Calculated properties

Q: What does r2SCAN give for a (010)-oriented InGa2Sb3 surface (space group Cm) (6.7 Å thick film)?
A: The computed direct gap Eg,dir is 1.018 eV.

Task: estimate the PBE result for a (11-20)-oriented surface of sodium yttrium chloride (Na3YCl6) (space group R-3) (7.0 Å thick film).
Answer: computed direct gap Eg,dir 4.598 eV

Task: estimate the HSE06 result for a (10-10)-oriented Sc2InGaO6 surface (space group P-3m1) (5.8 Å thick film).
Answer: computed direct gap Eg,dir 3.212 eV

Task: estimate the HSE06@PBE result for zinc-blende GaAs (space group F-43m).
Answer: computed direct gap Eg,dir 0.773 eV
Experiment gives it a band gap of 1.43 eV (bulk).

Q: What does HSE06 give for GeBi2Te4 (space group R3m) (remark: doubtful: the step to a band edge, which was taken from another method's bands, may not hold here)?
A: The computed direct gap Eg,dir is 0.490 eV.
When GeBi2Te4 (R-3m) is measured, the band gap is 0.18 eV.

Task: estimate the HSE06@PBE result for a (010)-oriented Zn4S2SeTe surface (space group Cm) (6.1 Å thick film).
Answer: computed direct gap Eg,dir 2.978 eV

Q: What does PBEsol give for a (010)-oriented SiGe surface (space group Ama2) (11.1 Å slab, dangling bonds saturated with H)?
A: The computed direct gap Eg,dir is 0.985 eV.

Q: What does rSCAN give for Al5P3As2 (space group R3m)?
A: The computed direct gap Eg,dir is 2.675 eV.

Q: What does HSE06@PBE give for a (110)-oriented B1 potassium fluoride surface (9.4 Å thick film)?
A: The computed direct gap Eg,dir is 6.640 eV.
When bulk KF (rocksalt, Fm-3m) is measured, the band gap is 10.9 eV (80 K, direct, Γ15(3/2)-Γ1 interband threshold, optical absorption).

Task: estimate the PBE result for the (001) surface of YNbO4 (space group P2/c) (5.3 Å film).
Answer: computed direct gap Eg,dir 4.088 eV
Experimentally, bulk YNbO4 (C2/c) has an optical gap of 4.3 eV (luminescence excitation spectrum).

Task: estimate the PBE result for a (001)-oriented TiGe2O6 surface (space group C2) (17.6 Å thick film).
Answer: computed direct gap Eg,dir 3.903 eV

Task: estimate the HSE06@PBE result for a 2D form of ε-gallium selenide (2 ML).
Answer: computed direct gap Eg,dir 2.273 eV
In the lab, bulk GaSe (ε, P-6m2) shows a smallest direct gap of 2.03 eV (single crystal, 300 K, from excitonic lineshape fit to absorption edge, E perpendicular to c, optical absorption).

Task: estimate the HSE06@PBE result for a (010)-oriented GeSi2N4 surface (space group P2_1/m) (6.0 Å thick film).
Answer: computed direct gap Eg,dir 2.797 eV

Task: estimate the PBEsol result for the (110) surface of β-HgS (space group F-43m) (6.2 Å film).
Answer: computed direct gap Eg,dir 0.855 eV
In the lab, HgS (F-43m) shows an optical gap of 0.54 eV (film, absorption edge from transmission and reflection).

Q: What does r2SCAN give for a (001)-oriented surface of moganite (silica) (3.4 Å thick film)?
A: The computed direct gap Eg,dir is 5.699 eV.
In experiments on bulk SiO2 (P42/mnm), the optical gap is 8.75 eV (single crystal, 290 K, optical absorption threshold).

Q: What does PBE give for a (11-20)-oriented SnGeSTe surface (space group R3m) (6.2 Å thick film)?
A: The computed direct gap Eg,dir is 0.485 eV.